DFT results

formula, symmetry, case, functional, result, measured
LaTiSbO6, P312, temperature: 300, "Boltzmann equation in PET-MAD, on a structure that the potential relaxed and DFT didn't", "ratio of coherences' conductivity κC to total lattice thermal conductivity at 300 K (Boltzmann equation, machine-learned force field) 4.69 %; MLIP-BTE ratio of four-phonon to total scattering for heat-conducting modes at T = 300 K 5.2 %; mean free path above which phonons carry half of the heat at 300 K (Boltzmann transport, machine-learned potential) 23.7 nm; BTE-calculated a-axis lattice thermal conductivity κL at T = 300 K using a machine learning potential (MLP) 5.75 W/m-K; BTE-calculated LTC along the b axis at 300 K using a machine-learning force field (MLFF) 5.75 W/m-K; κL,c(300 K) from MLIP + phonon BTE 4.81 W/m-K", -
tetragonal Tc3 W1, "P4_2/mmc, No. 131", (1 1 2) face, r2SCAN meta-GGA, work function φ 4.6 eV, -
cubic B12 Np1, "Fm-3m, No. 225", -, r2SCAN meta-GGA, enthalpy of formation -0.3 eV atom⁻¹, -
cobalt pentlandite (Co9S8), -, -, r²SCAN+rVV10, V/N 13 A^3/atom, volume 14.39 Å³/atom (diffraction)
rhombohedral Cs1 Cu1 O2, "R-3, No. 148", -, r²SCAN+U, magnetic moment 0.0 Bohr magnetons per atom, -
monoclinic O6 Pb1 V2, "C2/m, No. 12", -, r²SCANh, calculated smallest valence-to-conduction band separation at the same k-point 3.05 eV; density 4.91 g/cm³; signed distance to the hull of all other phases (positive above) 15 meV atom⁻¹, O6 Pb1 V2 (Pnma): density 5.88 g/cm³; O6 Pb1 V2 (Pnma): band gap 2.6 eV
cubic Ba1 O3 Sb1, "Fm-3m, No. 225", -, r2SCAN meta-GGA, density 6.68 g/cm³; signed distance to the hull of all other phases (positive above) 70 meV atom⁻¹; cohesive energy per atom 4.82 eV atom⁻¹, -
orthorhombic Al1 As1 Mg1 Se1, "Pmn2_1, No. 31", -, HSE06 hybrid DFT, enthalpy of formation -1.0 eV atom⁻¹, -